| formula | space group | case | experimental value | functional | remark | result |
|---|---|---|---|---|---|---|
| HfSi2Ta3 | Fmm2, no. 42 | - | - | HSE | doubtful: it includes the strain energy of another functional's geometry | enthalpy of formation -0.69 eV/atom |
| Al3V4 | I4/mmm, no. 139 | - | - | r2SCAN+rVV10 | - | density of states within about 0.2 eV of the Fermi energy 0.538 states/eV per atom |
| IrO2 | P42/mnm | Cr substituting for Ir, 1 in 8 | - | GGA-PBEsol | - | density of states within about 0.4 eV of the Fermi energy 0.447 states/eV per atom; spin polarization near E_F 8.22 %; net spin magnetisation per cell 1.512 μ_B; largest atomic spin magnetic moment 2.080 μ_B |
| Au4La(001) surface | I4/mmm, no. 139 | 9.7 Å film | - | GGA-PBEsol | - | density of states within about 0.2 eV of the Fermi energy 0.381 states/eV per atom |
| Cs2PdSeTe | Imm2, no. 44 | neutral Cs self-interstitial, 35-atom cell | - | HSE | - | calculated max. energy gap near E_F 1.468 eV; calculated ε(lowest unoccupied) − ε(highest occupied) 0.000 eV |
| IrCuZn6 | Pmm2 | neutral Cu vacancy, 32-atom cell, from the pure elements | - | r²SCAN | - | formation energy E_f 0.54 eV |
| AuB2Zr2(110) surface | Cmmm, no. 65 | 12.2 Å film | - | r²SCAN | - | work function Φ 3.39 eV |
| rocksaline MgMoN2 | - | Hf on the Mo site, 25% Hf | - | LDA | - | calculated ε(lowest unoccupied) − ε(highest occupied) 0.000 eV |
| MoPt3Ru3Ta | P-6m2, no. 187 | Ag on the Ru site, 1 in 9 | - | r2SCAN+rVV10 | - | density of states within about 0.4 eV of the Fermi energy 0.595 states/eV per atom |
| Ca3Cu2O4Br2 | I4/mmm | - | - | HSE06+D3(BJ) | - | density of states within about 0.4 eV of the Fermi energy 0.111 states/eV per atom |
| CaGa4O7 | C2/c, no. 15 | Zn on the Ga site (site 2 of 2), 1 in 8 | - | OFR2 | doubtful: it includes the strain energy of another functional's geometry | substitution energy 3.25 eV |
| Cd4HgSeTe4 | Cm | neutral Cd vacancy (next to 1 Se and 3 Te), 30-atom cell | - | r²SCAN | - | average displacement of first-nearest-neighbor atoms away from the defect site -0.227 Å; maximum displacement of a host atom from its unrelaxed position 0.264 Å |
| WAl5 | C2/c | Mo substituting for W, 1 in 6 | - | r²SCAN | - | cell parameter a 8.482 Å; b-axis length 4.896 Å; cell length c 9.188 Å; mean dopant-site bond length (CN = 12) 2.771 Å; relative change in volume per atom 0.023 % |
| Se10Sn3Zr2 | C2/m, no. 12 | free-standing 2D crystal, 2 layers | - | HSE12s | - | ionization potential (IP) 6.48 eV |
| C8MoNbZr6 | C2/m, no. 12 | P on the C site (site 2 of 4), 1 in 24 | - | r²SCAN | - | cell parameter a 5.711 Å; b-axis length 3.299 Å; mean dopant-site bond length (CN = 6) 2.494 Å |
| GeNiO3(0001) surface | R-3, no. 148 | 18.2 Å film | - | HSE | - | largest atomic spin magnetic moment 1.746 μ_B |
| CdZn3O4 | Pm | neutral Zn vacancy (site 1 of 6), 32-atom cell | CdZn3O4 (alloy, P63mc): band gap 2.46 eV (film, near-band-edge luminescence) | HSE | - | calculated max. energy gap near E_F 0.925 eV; calculated ε(lowest unoccupied) − ε(highest occupied) 0.420 eV; net spin magnetisation per cell 2 μ_B; largest atomic spin magnetic moment 0.551 μ_B |
| CrNiP(010) surface | Pnma, no. 62 | 7.0 Å film | - | GGA-PBEsol | not the ground state | average distance from each atom to its closest neighbor 2.240 Å; film thickness (nucleus to nucleus) 5.367 Å; minimum atomic pair distance r_min 2.180 Å |
| BaCo2O5Y | P4/mmm, no. 123 | neutral missing Ba atom, 36-atom cell, from the pure elements | - | BEEF-vdW | doubtful: it includes the strain energy of another functional's geometry | formation energy E_f 5.16 eV |
| YCu4Zn2 | I4/mmm | (100) surface, 15.9 Å film | - | HSE | - | density of states within about 0.2 eV of the Fermi energy 0.336 states/eV per atom |
| Ga3Pd2RhSc3(10-10) surface | P-62m, no. 189 | 12.6 Å film | - | r²SCAN | - | density of states within about 0.2 eV of the Fermi energy 0.617 states/eV per atom |
| BeAg2GeS4 | I-4 | In substituting for Ge, 1 in 4 | - | GGA-PBEsol | - | substitution energy 0.36 eV |
| Ag3In | P63/mmc | - | - | r²SCAN | - | enthalpy of formation -0.05 eV/atom |
| Cl16Cs6Ir3Na3O2 | P-1, no. 2 | far pair | - | LDA | doubtful: it includes the strain energy of another functional's geometry | E(pair) − E(isolated defects) -0.105 eV |
| CaCl6CsMn(100) surface | C2, no. 5 | 13.8 Å film | - | r²SCAN | - | magnetization M 0.44 μB/atom |
| Cr5V4(110) surface | I4/mmm, no. 139 | 12.2 Å film | - | LDA | - | work function Φ 5.08 eV |
| AlAu2CaGa | - | thin film exposing the (100) face, about 8 Å thick, with In for the outermost Al | - | HSE | - | calculated band gap 0.00 eV |
| Cu6Pd | R-3m, no. 166 | Pt on the Cu site (site 3 of 3), 1 in 24 | - | GGA-PBEsol | - | substitution energy -0.48 eV |
| MoN2W2Zr(110) surface | P4mm, no. 99 | 6.4 Å film | - | GGA-PBEsol | - | work function Φ 3.97 eV |
| Ac2O3 | P-3m1, no. 164 | neutral O self-interstitial, 30-atom cell, Ac-rich | - | rMS-RPBEl | doubtful: it includes the strain energy of another functional's geometry | formation energy E_f 5.68 eV |
| CuIn3Ir2Mg3(10-10) surface | P-62m, no. 189 | 13.2 Å film | - | HSE | doubtful: it includes the strain energy of another functional's geometry | γ_surf 1.31 J m⁻² |
| Co2FeNiSe6 | R3, no. 146 | Cd on the Co site (site 1 of 2), 1 in 6 | - | GGA-PBEsol | - | cell parameter a 6.143 Å; cell length c 15.40 Å; mean dopant-site bond length (CN = 6) 2.722 Å; relative change in volume per atom 4.375 % |